[AM05] chalcopyrite copper indium disulfide: volume per atom = 21.2 A^3/atom [lab value: volume 21.20 Å³/atom (diffraction)]
[SCAN] 3C-SiC in F-43m, +1% biaxial strain in the (110) plane: electron effective mass = 0.29 m0 [lab value: unstrained SiC (zincblende, F-43m): electron mass 0.31 m_e]
[SCAN] BAl₂P₂As in I4̄m2: shear sound speed (polycrystalline) = 4.480 km/s, elastic Debye temperature θD = 564.6 K
[DFT (PBE)] Zn₂SSe in P3m1, -1.5% biaxial strain in the (0001) plane: theoretical direct band gap = 1.589 eV
[optB88-vdW] Be₂CaP₂ in P3̄m1: volume per atom = 16.0 A^3/atom
[DFT-LDA] Mo₃Ta in P4/mmm, on the lattice of WMo3: theoretical VBM–CBM gap = 0.00 eV
[r2SCAN meta-GGA] HfMoCP in P3m1: ΔHf = -0.53 eV per atom
[DFT (PBEsol)] IrSe2 in P42/mnm: volume per atom = 20.5 A^3/atom [lab value: IrSe2 (Pnma): volume 19.35 Å³/atom (diffraction)]
[rigid-ion Morse (force field)] Zn₂MgO₃ in I4̄m2, +4.5% uniaxial strain along [001]: volume per atom = 11.9 A^3/atom
[DFT (PBEsol)] Ag (metallic silver) in Fm3̄m, at 5 GPa: lattice parameter along the a axis = 4.004 Å, calculated density = 11.16 g cm⁻³, mean nearest-neighbour distance = 2.831 Å, distance from silver to the closest atom in its first coordination shell = 2.831 Å, distance from Ag to its farthest first-shell neighbor = 2.831 Å, change in cell volume = -3.690 % [lab value: Ag (Fm-3m) at ambient pressure: density 10490 kg/m³ (>99% pure); Ag (fcc, Fm-3m): a = 4.09 Å (in calcined multiphase oxide composite powder, XRD Rietveld refinement)]
[DFT (PBEsol)] rhombohedral barium titanium oxide, +3% uniaxial strain along [0001]: volume per atom = 13.0 A^3/atom [lab value: unstrained BaTiO3 (R3m): volume 12.84 Å³/atom (diffraction)]
[GW (G0W0 from PBE)] rock-salt strontium monosulfide in Fm3̄m, +3% biaxial strain in the (111) plane: theoretical direct band gap = 4.457 eV [lab value: unstrained SrS (NaCl type, Fm-3m): smallest direct gap 4.83 eV (single crystal, 2 K, direct gap at X point)]
[r2SCAN meta-GGA] MgAlSi in P4/nmm: bulk elastic modulus = 71 GPa
[DFT (PBEsol)] NbHf₃C₄ in Pm3̄m: electronic density of states near the Fermi level (within about 0.4 eV) = 0.214 states/eV per atom, VRH shear modulus G = 201.7 GPa, aggregate Young's modulus Y (VRH) = 485.2 GPa, maximum zone-centre vibrational frequency of the computational cell = 598.6 cm⁻¹, Poisson's ratio (Hill) = 0.203, speed of sound (longitudinal, polycrystalline) = 6.767 km/s
[WC] ZnMgTe₂ in P4̄m2, -0.5% biaxial strain in the (001) plane: orientationally averaged effective hole mass (harmonic average) = 0.278 m0
[DFT (PBEsol)] chalcopyrite CuGaTe2 in I-42d (remark: without LO-TO splitting): highest Γ-point phonon frequency = 205 cm⁻¹